DFT results

HSEsol predicts that chalcopyrite magnesium silicon arsenide has a static k value of 11.

DFT-r2SCAN gives berndtite (tin disulfide) (P3̄m1) a r2SCAN high-frequency relative permittivity of 7.11. When it is measured, the electronic permittivity is 7.6 (in the basal plane).

HSE06+D3 predicts that Na2PdO2 (Cmc21) has a mean atomic volume of 12 Å³ per atom.

DFT-r2SCAN predicts that SrCaTi2Ge2O10 (P21) has a G of 49 GPa and a modulus of elasticity of 130 GPa.